Computed values

- PbI2 [No. 62]: r2SCAN+rVV10 average volume per atom 38.2 Å3/atom [expt.: PbI2 (R-3m): volume = 41.84 Å³/atom (diffraction)]
- Cs2HfS3 [No. 12]: r2SCANh average volume per atom 38.0 Å3/atom
- HfVP [No. 62]: r2SCAN average volume per atom 14.8 Å3/atom
- Zr2Al [No. 141]: r2SCAN average volume per atom 20.4 Å3/atom
- Ag3Co4O8 [No. 166]: r2SCAN average volume per atom 10.5 Å3/atom
- RbYBeF6 [No. 11]: r2SCAN average volume per atom 13.7 Å3/atom
- Cs2ZrF6 [No. 164]: PBE average volume per atom 21.1 Å3/atom [expt.: volume = 19.81 Å³/atom (diffraction)]
- Ce2W9O27 [No. 47]: r2SCAN average volume per atom 13.5 Å3/atom
- CrTe2 [No. 58]: r2SCAN average volume per atom 25.5 Å3/atom
- LuPd2Bi [No. 225]: r2SCAN average volume per atom 19.8 Å3/atom
- Ca(BF4)2 [No. 4]: r2SCAN average volume per atom 13.0 Å3/atom [expt.: Ca(BF4)2 (Pbca): volume = 12.56 Å³/atom (diffraction)]
- NaMn4O8 [No. 12]: r2SCAN+U average volume per atom 12.6 Å3/atom
- RbSnTaO5 [P21/m]: r2SCAN average volume per atom 16.5 Å3/atom
- ZrCuSn [No. 186]: r2SCAN average volume per atom 18.8 Å3/atom
- gamma-LiAlO2: PBEsol average volume per atom 10.5 Å3/atom [expt.: volume = 10.43 Å³/atom (345 K, diffraction)]
- RhCdH [No. 123]: r2SCAN average volume per atom 12.3 Å3/atom
- PbCrF4 [No. 127]: r2SCAN+U average volume per atom 15.2 Å3/atom
- ReMn2 [No. 227]: PBE average volume per atom 12.0 Å3/atom
- Co2NiB3 [No. 63]: r2SCAN average volume per atom 7.7 Å3/atom
- beta-NaFeO2-type ZnGeN2: PBE average volume per atom 11.7 Å3/atom [expt.: volume = 11.40 Å³/atom (diffraction)]
- LiSc2CoSi2 [No. 189], spin-unpolarized: r2SCAN average volume per atom 15.7 Å3/atom
- Sc2Zr3Si4 [No. 14]: r2SCAN average volume per atom 18.5 Å3/atom
- Li2CuVS4 [P-42m]: r2SCAN+rVV10 average volume per atom 20.8 Å3/atom
- YPtSi [No. 62]: r2SCAN average volume per atom 18.6 Å3/atom
- LuAl [No. 63]: PBE average volume per atom 22.6 Å3/atom
- MnIr2 [Pnma]: r2SCAN average volume per atom 13.8 Å3/atom
- LiCuNi2O6 [No. 146]: r2SCAN+rVV10 average volume per atom 8.7 Å3/atom
- dawsonite-type NaGa(CO3)(OH)2: r2SCAN+rVV10 average volume per atom 10.0 Å3/atom
- LiBeH3 [No. 20]: r2SCAN average volume per atom 9.3 Å3/atom [expt.: LiBeH3 (Pnma): volume = 6.30 Å³/atom (diffraction)]
- Cs3NbPb2Sn3 [Cmcm]: PBE average volume per atom 43.7 Å3/atom
- CsHoSe2 [P63/mmc]: PBE average volume per atom 32.6 Å3/atom
- TlAlSBr2 [No. 4]: r2SCAN+rVV10 average volume per atom 29.4 Å3/atom